According to r²SCAN+rVV10, I4 S1 Tl6 [P4/mnc, tetragonal] has a V/N of 36.5 Å3/atom. As measured, I4 S1 Tl6 (P4/mnc) has a volume of 36.69 Å³/atom (293 K, diffraction).
At the r²SCAN+rVV10 level, LaMgInBi3 [P21/m] shows an interband ε2 at 0.5 eV of 29, an interband ε2 at 0.75 eV of 16, an interband ε2 at 1 eV of 13, an interband ε2 at 1.25 eV of 14, an interband ε2 at 1.5 eV of 18 and an interband ε2 at 2 eV of 23.
According to r²SCAN+U+rVV10, Fr1 I3 V1 [P6_3/mmc, hexagonal] has a ⟨q_Bader⟩(Fr) of 0.84 e, a ⟨q_Bader⟩(V) of 1.22 e and a ⟨q_Bader⟩(I) of -0.69 e.
At the HSE06 hybrid DFT level, MgAu6Zn2 [P-3m1] shows a theoretical Eg of 0.00 eV.
At the r2SCAN meta-GGA level, S8 Sc1 Ti4 [R-3m, rhombohedral] shows a Sc 3d projected DOS at the Fermi level (states/eV per Sc atom) of 0.35, a Ti 3d projected DOS at the Fermi level (states/eV per Ti atom) of 1.22 and a S 3p projected DOS at the Fermi level (states/eV per S atom) of 0.099.
According to r2SCAN meta-GGA, Ba1 In2 Rh1 [Cmcm, orthorhombic] has a principal EFG component Vzz at the Ba site of 8.19 ×10²¹ V/m², an EFG asymmetry parameter η at the Ba site of 0.49, a magnitude of the Ba quadrupole coupling constant of 46.8 MHz, a highest NQR transition frequency for Ba of 24.3 MHz, a principal EFG component Vzz at the Rh site of 7.90 ×10²¹ V/m² and an EFG asymmetry parameter η at the Rh site of 0.06.
At the r2SCAN meta-GGA level, C2 O1 S3 Sc6 [C2/m, monoclinic] shows a compression modulus of 134 GPa.
According to r2SCAN meta-GGA, Cu3 Pd2 Sc1 [C2/c, monoclinic] has a free-carrier plasma frequency of 4.10 eV, a root mean square (RMS) electron velocity on the Fermi surface of 4.97 ×10⁵ m/s, a resistivity–mean free path product (ρλ) of 15.3 ×10⁻¹⁶ Ω m², a ħω_p,min of 3.43 eV, a highest plasma frequency ωp in any direction of 4.57 eV and a ρλ along the most favorable axis of 13.0 ×10⁻¹⁶ Ω m².